Computed values

SnGe3Pb6 (space group No. 44) | PET-MAD-S 1.6 (machine-learned potential) (remark: without LO-TO splitting) | highest Γ-point phonon frequency: 205 cm^-1
magnesium titanate (space group No. 99) | GW (G0W0 from PBE) | calculated minimum vertical band gap: 5.065 eV [lab value: MgTiO3 (geikielite, R-3): band gap 3.7 eV]
KInPo (space group P21/m) | PBEsol | lowest zone-centre optic mode frequency (negative when imaginary): 27.22 cm^-1
C8H12S4 (space group No. 2), at 3 GPa | HSE06+D3 | electron effective mass: 1.63 mₑ
Cd2Hg3S5 (space group No. 160), -2.4% uniaxial strain along [1-100] | PBEsol | E_strain: 2.131 meV/atom | uniaxial stress (+ tensile, − compressive): -1.060 GPa
Ti3Mo3CN5 (space group P3m1) | PET-OMat-S (machine-learned potential) | ΔEf: -0.90 eV atom⁻¹
Mn2Pd4SiGe (space group Amm2), no spin | r2SCAN | calculated E_gap: 0.00 eV
Ca2AuCu4As3 (space group No. 115), -1.2% biaxial strain in the (001) plane | PBEsol (remark: doubtful) | E_strain: 1.736 meV/atom
HfSi3Se8 (space group No. 12) | SevenNet-l3i5 (machine-learned potential) | bulk modulus K: 46 GPa
Ca3Ga2O6 (space group I4/mmm) | r2SCAN | energy at which optical absorption first reaches 10 per micrometre: 4.987 eV | reflectivity R(λ = 589 nm): 10.77 % | RI at 589 nm: 1.977 | extinction coefficient at 589 nm: 0.000 | RI at 193 nm: 2.358 | extinction coefficient at 193 nm: 0.512
CuAu5In2 (space group No. 25), -1% biaxial strain in the (010) plane | MACE-MPA-0 (machine-learned potential) | average volume per atom: 18.3 Å3/atom
CaLi4As2 (space group No. 12), on the lattice of CaLi4P2 | PBEsol (remark: doubtful) | electron effective mass: 0.38 mₑ
Sn3Si13 (space group No. 160) | PET-OMat-S (machine-learned potential) (remark: without LO-TO splitting) | highest Γ-point phonon frequency: 475 cm^-1
trifluorosilane (space group No. 173), at 8 GPa | LDA | hole effective mass mh* harmonically averaged over directions: 2.638 mₑ
K2TaNbO6 (space group No. 8), +2% uniaxial strain along [001] | r2SCAN+D3(BJ)-ATM | hole effective mass mh* harmonically averaged over directions: 1.639 mₑ
TaPt3Se8 (space group No. 12), +1.6% uniaxial strain along [001] | rVV10 | average volume per atom: 22.8 Å3/atom
Na2OsRuF12 (space group No. 5) | SevenNet-0 (machine-learned potential) | ΔEf: -2.05 eV atom⁻¹
GaAl2N2As (space group No. 156), +1.5% biaxial strain in the (10-10) plane, other dimensions held | PBEsol | mean density of states in a window of roughly ±0.4 eV centred on EF: 0.154 states/eV per atom | E_strain: 5.607 meV/atom | average in-plane stress (tensile positive): 4.273 GPa
BeCu2SiSe4 (space group No. 25) | B1WC | calculated E_gap: 0.98 eV
Co (space group Pm-3n) | HSE06 | average volume per atom: 11.8 Å3/atom [lab value: Co (Fm-3m): volume 11.17 Å³/atom (diffraction)]
Zr4Fe7Ge6 (space group Im-3m) | PBEsol (remark: doubtful) | ΔEf: -0.55 eV atom⁻¹
Ni3Ag6InSb (space group No. 8), -1% uniaxial strain along [010] | r2SCAN | average volume per atom: 16.2 Å3/atom
Cs2Rb2Au2PAs (space group No. 6) | r2SCAN | density ρ: 5.664 g/cc | avg. NN distance rNN: 3.009 Å | lattice parameter a: 6.400 Å | b-axis lattice constant: 6.646 Å | cell length c: 6.848 Å | cell angle beta (conventional cell): 109.5 deg
C6H14N2O10 (space group P-1) | optB86b-vdW | electron effective mass: 5.07 mₑ
SrCuSi2 (space group No. 63) | r2SCAN | ΔEf: -0.38 eV atom⁻¹
Zr3GeP (space group No. 63) | LDA | average volume per atom: 19.0 Å3/atom
Ti3Mo5 (space group No. 123), +2.4% biaxial strain in the (110) plane | mBEEF | mean density of states in a window of roughly ±0.2 eV centred on EF: 1.054 states/eV per atom
Sn2H2Cl4 (space group No. 14) | rVV10 | electron effective mass: 1.38 mₑ
Ti3Nb2C4 (space group C2/m) | MS0 (remark: doubtful: it includes the strain energy of another functional's geometry) | ΔEf: -0.77 eV atom⁻¹
C10H6Ga2F4N4 (space group C2/m), +1.5% uniaxial strain along [001] | HISS | calculated minimum vertical band gap: 5.493 eV
Sr2LuFeO6 (space group Fm-3m), +1% biaxial strain in the (001) plane | TM (remark: not the ground state) | largest atomic spin magnetic moment: 2.352 μB
NaAuC2 (space group P4/mmm), +2% biaxial strain in the (001) plane | PET-MAD-S 1.6 (machine-learned potential) | average volume per atom: 18.7 Å3/atom